At the PBE level, MnFePd3Ni3 in Amm2, #38 (+1.5% uniaxial strain parallel to [010]) shows an average DOS within approximately ±0.2 eV of the Fermi level of 0.705 states/eV per atom, a spin polarisation of the electronic states near the Fermi level of -50.00 %, a highest spin magnetic moment among all atomic sites of 3.689 μB, a total energy per atom referenced to zero strain of 1.327 meV atom⁻¹ and an applied uniaxial stress (σ > 0 for tension) of 2.122 GPa.
According to PBE, CdPbO2 in P4mm, #99 (remark: doubtful) has a hole effective mass (harmonic mean over directions) of 0.682 m0.
According to PBEsol, Pb2Sn2O5Te in I422, #97 (at a pressure of 2 GPa) has a V/N of 16.1 Å³ per atom.
At the PET-MAD-S 1.6 (machine-learned potential) level, In2B2P3As in Pmm2, #25 shows a lowest zone-center optical phonon frequency (negative if imaginary) of 68.50 cm-1.
According to HSE06, Li2SnWO6 in P4/m, #83 (at a pressure of 2.5 GPa) has a calculated Eg^dir of 3.773 eV.
According to PET-OMat-S (machine-learned potential), AlFe2Si in Fm-3m has a bulk modulus B of 206 GPa.
According to PBEsol, layered hexagonal aluminum nitride has a V/N of 9.8 Å³ per atom. Measurements on AlN (P63mc) find a volume of 10.43 Å³/atom (diffraction).
According to PBE, A-type yttria in P-3m1, #164 has a calculated Eg^dir of 4.417 eV. Experiment gives Y2O3 (cubic bixbyite, Ia-3) an optical gap of 5.71 eV (powder, diffuse reflectance).
According to HSE06@PBE, Ge2Y2Te5 in P-3m1, #164 ((0001) in-plane biaxial strain of -3%) has a calculated E_gap of 1.23 eV.
At the PBEsol level, CoCuAl2 in P4/mmm, #123 shows a lattice parameter a of 2.841 Å, a lattice parameter c of 5.975 Å, a calculated density of 6.076 g/cm^3, an average nearest-neighbor distance of 2.477 Å, a d_min(Al–first shell) of 2.450 Å and a longest Al bond length in the first coordination shell of 2.841 Å.
At the PBE level, A-type Pr2O3 in P-3m1 (-2% biaxial strain in the (10-10) plane) shows a V/N of 15.1 Å³ per atom. In the lab, unstrained Pr2O3 (P321) shows a volume of 15.40 Å³/atom (diffraction).
According to HSE06@PBE, a sheet of WMoSe4 (on the lattice of WMoS4) has an ionization energy of 5.21 eV.
According to vdW-DF-cx, MgGeO2 in P4mm, #99 (remark: without LO-TO splitting) has a maximum zone-center phonon frequency (no LO-TO splitting) of 621 cm-1.
According to rSCAN, a 2D form of Mo2S3Se (remark: doubtful) has an ionization energy of 5.81 eV.
At the PBEsol level, KLiNb2O6 in R3m, #160 ((0001) in-plane biaxial strain of +1.6%, no out-of-plane cell relaxation) shows an electron effective mass m* of 1.76 m0.
At the MACE-MPA-0 (machine-learned potential) level, In3GaAl3As7 in R3m, #160 shows a C44 of 21.35 GPa.
According to WC, Ga3AlP4 in P3m1, #156 (+2% uniaxial strain parallel to [0001]) has an electron effective mass m* of 0.28 m0.
At the LDA level, NbRuO4 in Cmmm, #65 shows a V/N of 10.8 Å³ per atom.
According to MEAM (force field), MnFeNi6 in P4/mmm, #123 ((001) in-plane biaxial strain of -3.6%) has a V/N of 10.9 Å³ per atom.
At the WC level, lanthanum tantalate in P2/c, #13 (+1% uniaxial strain parallel to [001]) shows a hole effective mass (harmonic mean over directions) of 1.886 m0, a total energy per atom referenced to zero strain of 0.765 meV atom⁻¹ and an applied uniaxial stress (σ > 0 for tension) of 1.812 GPa.
At the rev-vdW-DF2 level, Sn3Ge7 in Cm shows an average DOS within approximately ±0.2 eV of the Fermi level of 0.092 states/eV per atom.
According to SevenNet-0+D3(BJ) (machine-learned potential), lithium bromide in Pm-3m, #221 has an energy relative to the rock-salt phase of 241.8 meV atom⁻¹.
At the GFN1-xTB (tight binding) level, wurtzite GaN in P63mc (+1.6% biaxial strain in the (11-20) plane) shows a total energy per atom referenced to zero strain of 4.035 meV atom⁻¹ and a mean in-plane stress σ∥ (positive = tensile) of 3.056 GPa.
At the PBE level, K2MoCl3Br3 in R3m (-0.75% uniaxial strain along [0001]) shows a magnetization M of 0.22 μB/atom.